Calculated properties

Task: estimate the PBE0@PBE result for a freestanding sheet of CdBiO2Cl (P21/m, #11) (2-layer).
Answer: calculated bandgap 4.82 eV

Task: estimate the PBE+D3(BJ) result for a sheet of Mo4S3Te5 (Pm) (1 layer) (remark: doubtful).
Answer: workfunction 4.94 eV

Q: What does PET-OMat-S (machine-learned potential) give for WSBr (F-43m, #216)?
A: The Hill shear modulus is 27.92 GPa, the VRH-averaged elastic modulus E is 70.26 GPa, the elastic tensor component C11 is 75.07 GPa, the elastic tensor component C12 is 35.07 GPa, the elastic tensor component C44 is 34.91 GPa and the Poisson's ratio (Hill) is 0.258.

Task: estimate the SevenNet-0 (machine-learned potential) result for Mn2CoAu (P4/mmm, #123) (remark: not the ground state; doubtful: it relaxed to a cell whose proportions differ from the given one's by over 8%).
Answer: Hill shear modulus 44.32 GPa, VRH-averaged elastic modulus E 122.5 GPa, elastic tensor component C11 216.1 GPa, elastic tensor component C12 139.3 GPa, elastic tensor component C13 157.3 GPa and elastic tensor component C33 210.9 GPa

Q: What does GGA-PBEsol give for the (001) facet of MoFe2B4 (Immm, #71) (slab thickness = 18.7 Å)?
A: The net spin moment is 0.28 μ_B/atom.

Task: estimate the GGA-PBEsol result for In2TeSe (P4/mmm).
Answer: near-Fermi-level density of states (DOS, window half-width ≈ 0.4 eV) 0.439 states/eV per atom

Q: What does PBE+D3(BJ) give for Ge on the Ga site in InGaSe2 (P63mc, #186) (doped at 1 in 8, biaxially strained by -1.5% in the (0001) plane)?
A: The lattice constant a is 3.831 Å, the length of lattice vector c is 16.60 Å, the doped-site bond distance d_avg, averaged over the 4 nearest neighbours is 2.593 Å and the relative change in mean atomic volume is -0.066 %.

Q: What does GGA-PBE give for BaNb2O6 (P-31m) (remark: doubtful)?
A: The electron effective mass m* is 2.54 m0.

Task: estimate the GGA-PBEsol result for the (10-10) facet of FeBC (P63mc, #186) (slab thickness = 7.1 Å) (remark: doubtful: it includes the strain energy of another functional's geometry).
Answer: γ_surf 2.55 J/m2

Task: estimate the SevenNet-0 (machine-learned potential) result for rock-salt SnP (Fm-3m).
Answer: E_form -0.05 eV per atom

Task: estimate the GGA-PBE result for face-centered cubic iridium.
Answer: near-Fermi-level density of states (DOS, window half-width ≈ 0.4 eV) 1.002 states/eV per atom, directionally averaged bare plasma frequency 10.39 eV and ρ0λ averaged over transport directions 3.739 10⁻¹⁶ Ω m²
As measured, Ir (Fm-3m) has a product of resistivity and mean free path of 3.8 10⁻¹⁶ Ω m² (film, 295 K, by Fuchs' model, Fuchs-Sondheimer fit of resistivity against thickness).

Q: What does revPBE give for NiPt3Pd2Au2 (Fmm2) (remark: doubtful: it includes the strain energy of another functional's geometry)?
A: The E_form is 0.06 eV per atom.